Calculations on SbVS4 (P-6m2) with DFT-LDA yield a magnetic moment of 0.10 μB per atom.
Calculations on CuNi (No. 129) with EAM (force field) yield an atomic volume of 11.5 Å³ per atom.
Calculations on LiC (No. 71) with GGA-PBE yield an electron effective mass of 0.60 m0.
With GGA-PBE, we obtain for In4GaAl3N8 (Cm) (+1% biaxial strain in the (001) plane) an electron effective mass of 0.12 m0.
With PET-OMat-S (machine-learned potential), we obtain for In2PSb (No. 8) (remark: doubtful: it relaxed to a cell whose proportions differ from the given one's by over 8%) a formation energy per atom of 0.05 eV/atom.
With DFT-LDA, we obtain for Hg3S2Se (No. 119) (in the Cd3S2Se lattice) (remark: doubtful) an elastic tensor component C44 of 20.66 GPa, a Poisson's ratio from the Hill-averaged bulk and shear moduli of 0.408, a longitudinal sound velocity vl (polycrystalline) of 3.250 km s⁻¹, an aggregate shear-wave velocity VS of 1.283 km s⁻¹ and a θD from elastic constants of 147.2 K.
Calculations on Ga2InN3 (No. 119) ([001] axis strained uniaxially by -1%) with GGA-PBE yield an atomic volume of 13.3 Å³ per atom.
With GGA-PBEsol, we obtain for Sn2MnZr (No. 25) (spin-polarized, FM) an a-axis length of 3.219 Å, a unit-cell parameter b of 4.420 Å, a length of lattice vector c of 5.662 Å, a density of 7.907 g/cc and a mean nearest-neighbour distance of 2.871 Å.
With GGA-PBEsol, we obtain for YScGa4N6 (Cm) (+0.8% biaxial strain in the (100) plane) a hole effective mass mh* harmonically averaged over directions of 1.377 m0, a ΔE vs. the undeformed cell of 1.076 meV atom⁻¹ and an avg. in-plane stress (+ = tension) of 1.755 GPa.
Calculations on Al2PAs (P-4m2) (+3.6% shear strain between [100] and [001]) with DFT-LDA (remark: without LO-TO splitting) yield a maximum zone-center phonon frequency (no LO-TO splitting) of 425 cm-1.
As measured, GaPtLi2 (F-43m) has a volume of 13.97 Å³/atom (diffraction). With GGA-PBE, we obtain for GaPtLi2 (No. 216) an atomic volume of 14.0 Å³ per atom.
Calculations on monoclinic caustic soda with PBE+D4 yield an electron effective mass of 0.48 m0.
Calculations on AlNaCs2F6 (No. 225) with PBE+D3(BJ) (remark: doubtful) yield a hole effective mass mh* harmonically averaged over directions of 5.045 m0.
Calculations on Nb2TaN3 (No. 187) ([11-20] axis strained uniaxially by +2%) with MACE-MPA-0 (machine-learned potential) yield an atomic volume of 11.0 Å³ per atom.
With GGA-PBE, we obtain for AuSbS2 (No. 12) (under an applied pressure of 1.5 GPa) a DOS at the Fermi level of 0.232 states/eV per atom and an average electron speed at the Fermi level of 7.951 10⁵ m/s.
Calculations on Sn3Ge3P5N3 (No. 174) with GGA-PBEsol yield a density of states N(E) averaged over approximately EF ± 0.4 eV of 0.245 states/eV per atom.
Calculations on SnHfGe2O8 (No. 10) with revTPSS (remark: doubtful: it includes the strain energy of another functional's geometry) yield a formation energy per atom of -2.12 eV/atom.
Calculations on Ga8TeSe7 (No. 156) ([11-20] axis strained uniaxially by +0.5%) with PBE+D3(BJ) yield an average Poisson strain of -0.118 %.
Calculations on NbZrHf2O8 (No. 25) ((010) biaxial strain, ε = -1.2%) with DFT-LDA yield an atomic volume of 10.3 Å³ per atom.
With PET-OMat-S (machine-learned potential), we obtain for Hf2MoC3 (No. 186) a frequency of the lowest Γ-point optical mode (negative values denote imaginary frequencies) of 47.92 cm-1.
With GGA-PBE, we obtain for a sheet of WTeSe (remark: doubtful) a valence band maximum below the vacuum level of 4.78 eV.
With r²SCAN, we obtain for Ni12Fe3Mn (No. 123) ((001) biaxial strain, ε = +1.6%) a density of states N(E) averaged over approximately EF ± 0.4 eV of 0.536 states/eV per atom, a spin polarization P close to the Fermi level of -45.14 % and a maximum atom-resolved spin moment of 3.552 μB.
Calculations on Hg2PF (R3m) (at 6 GPa) with optB88-vdW (remark: doubtful) yield an average electron speed at the Fermi level of 5.059 10⁵ m/s.
With GGA-PBE, we obtain for Sn2Cd2Se3Te (Pmmm) a formation energy per atom of -0.39 eV/atom.